Simulation summary

According to GFN1-xTB (tight binding), In₃GaP₄ (P4̄m2) (remark: without LO-TO splitting) has a highest-frequency Γ mode without LO–TO splitting of 360 cm⁻¹. According to PET-OMat-S (machine-learned potential), ZnMn₃Te₄ (P3̄m1) (remark: without LO-TO splitting) has a highest-frequency Γ mode without LO–TO splitting of 152 cm⁻¹. At the PET-OMAD-S (machine-learned potential) level, a sheet of Tl2ClI (+3% biaxial strain in its plane) (remark: without LO-TO splitting) shows a highest-frequency Γ mode without LO–TO splitting of 155 cm⁻¹. In the lab, unstrained BAs (zinc blende, F-43m) shows a highest zone-centre phonon of 697.7 cm⁻¹ (single crystal, Raman spectroscopy). At the r2SCAN+rVV10 level, BAs (boron arsenide) (P6₃/mmc) (under biaxial strain of +0.5% in the (0001) plane) (remark: without LO-TO splitting) shows a highest-frequency Γ mode without LO–TO splitting of 822 cm⁻¹. According to DFT (PBEsol), RhCuAl₂ (P4/mmm) (remark: without LO-TO splitting) has a highest-frequency Γ mode without LO–TO splitting of 368 cm⁻¹. Experimentally, unstrained NbAs (non-centrosymmetric body-centred tetragonal (NbAs type), I41md) has a highest zone-centre phonon of 268.2 cm⁻¹ (single crystal, 300 K, polarized micro-Raman). According to DFT (PBEsol), NbAs (I41md) (+1.2% uniaxial strain along [001]) (remark: doubtful: the k-mesh, or the interpolation on it, may be too coarse; without LO-TO splitting) has a highest-frequency Γ mode without LO–TO splitting of 271 cm⁻¹. According to MACE-MPA-0 (machine-learned potential), Sc₄In₃YN₈ (Pm) (remark: without LO-TO splitting) has a highest-frequency Γ mode without LO–TO splitting of 587 cm⁻¹. As measured, unstrained GaAs (F-43m) has a highest zone-centre phonon of 269 cm⁻¹ (far-infrared ellipsometry). At the DFT (PBEsol) level, GaAs (gallium(III) arsenide) (P6₃mc) (using the InAs cell parameters) (remark: without LO-TO splitting) shows a highest-frequency Γ mode without LO–TO splitting of 206 cm⁻¹. According to MACE-MPA-0+D3(BJ) (machine-learned potential), Al₂AsSb (R3m) (under biaxial strain of +1.6% in the (101̄0) plane) (remark: without LO-TO splitting) has a highest-frequency Γ mode without LO–TO splitting of 338 cm⁻¹. At the PET-MAD-S 1.6 (machine-learned potential) level, WGe2 (I4/mmm) (remark: without LO-TO splitting) shows a highest-frequency Γ mode without LO–TO splitting of 265 cm⁻¹. According to PET-OMat-S (machine-learned potential), TaRe (Cmmm) (uniaxially strained by +0.5% along [010]) (remark: without LO-TO splitting) has a highest-frequency Γ mode without LO–TO splitting of 195 cm⁻¹. At the DFT (PBE) level, LuTaO₄ (lutetium tantalate) (Cmmm) (remark: without LO-TO splitting) shows a highest-frequency Γ mode without LO–TO splitting of 794 cm⁻¹. As measured, CuGaO2 (rhombohedral delafossite, R-3m) has a highest zone-centre phonon of 729 cm⁻¹ (Raman spectroscopy). According to SevenNet-l3i5 (machine-learned potential), CuGaO₂ (copper gallium oxide) (R3m) (remark: without LO-TO splitting) has a highest-frequency Γ mode without LO–TO splitting of 564 cm⁻¹. According to PET-MAD-S 1.6 (machine-learned potential), SrZnF4 (Cmc21) (remark: without LO-TO splitting) has a highest-frequency Γ mode without LO–TO splitting of 487 cm⁻¹. As measured, MoP (P-6m2) has a highest zone-centre phonon of 409 cm⁻¹ (single crystal, Raman at room temperature). At the DFT (PBEsol) level, MoP (P-6m2) (remark: without LO-TO splitting) shows a highest-frequency Γ mode without LO–TO splitting of 412 cm⁻¹. At the PET-OMat-S (machine-learned potential) level, half-Heusler CuCdSb (remark: without LO-TO splitting) shows a highest-frequency Γ mode without LO–TO splitting of 143 cm⁻¹.